DFT results

When Y5S6 (C2/m) (+1.12% shear strain between [010] and [001]) is calculated with DFT-r2SCAN, the mean density of states in a window of roughly ±0.4 eV centred on EF is 0.352 states/eV per atom, the elastic strain energy is 0.433 meV atom⁻¹ and the stress in shear is 0.546 GPa.
When trigonal MgCu7S5Se3 (P3m1) is calculated with PET-MAD-S 1.6 (machine-learned potential), the V/N is 18.9 Å^3/atom.
When tetragonal VWMoMn (P42/mmc) (+0.5% uniaxial deformation along [001]) is calculated with DFT-PBEsol, the mean density of states in a window of roughly ±0.2 eV centred on EF is 0.488 states/eV per atom, the elastic strain energy is 0.430 meV atom⁻¹ and the tension-positive uniaxial stress is 2.150 GPa.
We ran MACE-MPA-0 (machine-learned potential) on monoclinic Zr2YSe4 (P2/m) and found that its Hill shear modulus is 34.66 GPa, its Young's modulus E in the Hill approximation is 88.27 GPa, its ν_VRH is 0.273, its longitudinal wave velocity of the polycrystalline aggregate is 4.458 km s⁻¹, its transverse acoustic velocity vT in polycrystalline form is 2.490 km s⁻¹ and its Debye temperature from elastic constants is 282.6 K.
When AgCu2MnSe4 (Fmm2) is calculated with DFT-PBEsol, the mean density of states in a window of roughly ±0.4 eV centred on EF is 0.529 states/eV per atom, the spin polarization around the Fermi energy is 45.05 % and the maximum spin magnetic moment on a single atom is 2.577 Bohr magnetons.
We ran DFT-HSE06 on tetragonal CrPt2In (P4/mmm) (-1.2% (001) biaxial strain) and found that its theoretical band gap is 0.00 eV.
We ran DFT (LDA) on rhombohedral Mg2Cd3Se3Te2 (R3m) (remark: doubtful: the gap is so narrow that the bands may be inverted) and found that its electron effective mass is 0.07 m0.
When hexagonal MgMoN2 (P63/mmc) is calculated with DFT-HSE06, the cell parameter a is 2.893 Å, the unit-cell parameter c is 10.49 Å, the ρ_calc is 6.475 g/cm^3, the mean NN distance is 2.113 Å, the shortest Mo–X distance (X in the first shell) is 2.102 Å and the maximum distance from Mo to its first-shell neighbors is 2.102 Å. When it is measured, a = 2.911, c = 10.55 Å (298 K, diffraction).